DFT results

* YSc₂B₃N₆ (space group C2): DFT (LDA) electron band mass 0.84 m₀
* LaAlO₃ (space group Imma), under 9 GPa pressure: WC computed min. direct gap 3.704 eV [expt.: LaAlO3 (perovskite, R-3c) at ambient pressure: band gap 5.6 eV]
* CuCd (space group Pm3̄m), +0.5% isotropic strain within the (001) plane: DFT-PBEsol softest optical mode frequency at q = 0 (negative if unstable) 165.6 cm⁻¹
* cubic AlF₃: PBE+D3(BJ) softest optical mode frequency at q = 0 (negative if unstable) 217.7 cm⁻¹, mean electronic dielectric constant ε∞ 1.895, polarization-averaged long-wavelength refractive index 1.376, birefringence (ne − no) 0.000 [expt.: AlF3 (R-3c): refractive index 1.376]
* Bi₂Te₃, ultrathin sheet, biaxial in-plane strain ε = +1.5%: DFT (r2SCAN) computed band gap 1.10 eV
* CeLaZn₄ (space group Imm2): DFT-PBEsol net magnetization 0.06 Bohr magnetons per atom
* beta-Si3N4 (space group P63/m), +1.6% biaxial strain in the (11-20) plane: DFT-PBEsol softest optical mode frequency at q = 0 (negative if unstable) 171.0 cm⁻¹, mean electronic dielectric constant ε∞ 4.356 [expt.: unstrained Si3N4 (P63/m): electronic permittivity 4]
* Mg₂WB₆ (space group P6/mmm), (0001) biaxial strain, ε∥ = +2%, ε⊥ = 0: DFT-PBE N(E) within ~0.2 eV of EF 0.262 states/eV per atom
* CsLuS₂O₈ (space group C2/m): DFT-PBE electron band mass 0.55 m₀
* MnFeNi₆ (space group P4/mmm), -3% isotropic strain within the (001) plane: PET-OMat-S (machine-learned potential) strain energy per atom 16.43 meV per atom, average in-plane stress (tensile positive) -8.532 GPa
* H2FeO2, sheet: WC softest optical mode frequency at q = 0 (negative if unstable) 242.5 cm⁻¹
* VCoNiSi₆ (space group I4mm): MACE-MPA-0 (machine-learned potential) (remark: without LO-TO splitting) highest-frequency Γ mode without LO–TO splitting 386 cm⁻¹
* MoSTe (space group Cm), under uniaxial strain of +1.5% in the [001] direction: PBE+D3(BJ) atomic volume 21.2 Å³ per atom
* GaInN2 (space group R-3m): DFT (LDA) (remark: without LO-TO splitting) highest-frequency Γ mode without LO–TO splitting 572 cm⁻¹
* alpha-LiGaO₂: DFT-PBEsol atomic volume 9.0 Å³ per atom [expt.: LiGaO2 (Pna21): volume 10.75 Å³/atom (diffraction)]
* ordered Hf₀.₈Zr₀.₂N (space group I4/mmm): DFT-PBE enthalpy of formation -1.86 eV per atom
* ordered HfS₀.₅Se₁.₅ (space group P3m1): PBE+D3(BJ) (remark: without LO-TO splitting) highest-frequency Γ mode without LO–TO splitting 301 cm⁻¹
* NbWTi₂O₈ (space group Cm), +1% isotropic strain within the (001) plane: CHGNet 0.3.0 (machine-learned potential) strain energy per atom 1.644 meV per atom, average in-plane stress (tensile positive) 1.924 GPa
* Cu₂Zn₃O₅ (space group Imm2): DFT (r2SCAN) enthalpy of formation -1.19 eV per atom
* Co₃NiSi₈ (space group Pm3̄m), under 8 GPa pressure: GFN1-xTB (tight binding) atomic volume 13.2 Å³ per atom
* YLuAl₂O₆ (space group Pmma): DFT-PBE electron band mass 0.79 m₀
* InGa₅As₅Sb (space group P3m1): DFT-PBE enthalpy of formation -0.27 eV per atom
* PbSi₂Ge₃ (space group I4̄m2), Imm2 ordered phase: PW91 N(E) within ~0.4 eV of EF 0.130 states/eV per atom
* hcp Ru (space group P6₃/mmc), +0.75% isotropic strain within the (101̄0) plane: GFN1-xTB (tight binding) strain energy per atom 2.545 meV per atom, average in-plane stress (tensile positive) 3.537 GPa
* ordered Bi₂Se₀.₅S₀.₅ (space group P3̄m1): rev-vdW-DF2 enthalpy of formation -0.19 eV per atom
* CuGaSeTe (space group P4/mmm): PBE+D4 N(E) within ~0.2 eV of EF 0.421 states/eV per atom, mean Fermi speed 7.370 10⁵ m/s
* Pb₃SnTi₂O₉ (space group Cmmm): mBJ (remark: doubtful) electron band mass 2.62 m₀
* In₂ScBN₄ (space group Cm): DFT-PBEsol (remark: without LO-TO splitting) highest-frequency Γ mode without LO–TO splitting 856 cm⁻¹
* B2 TiRh (space group Pm-3m): PET-MAD-S 1.6 (machine-learned potential) (remark: doubtful: the cell is unstable against strain in DFT) isotropic shear modulus μ (Hill approximation) 20.28 GPa, VRH Young's modulus 58.42 GPa, elastic constant C11 166.6 GPa, elastic constant C12 161.1 GPa, elastic constant C44 55.12 GPa, VRH Poisson's ratio 0.440
* Y₂PtZn (space group P4/mmm), +1% isotropic strain within the (001) plane: PW91 computed band gap 0.00 eV
* TiSi4C5 (space group R3m), +2% biaxial strain in the (0001) plane: PET-MAD-S 1.6+D3(BJ) (machine-learned potential) strain energy per atom 13.43 meV per atom, average in-plane stress (tensile positive) 9.716 GPa
* Al₂B₄N₅As (space group P3m1): r2SCAN+D4 N(E) within ~0.4 eV of EF 0.144 states/eV per atom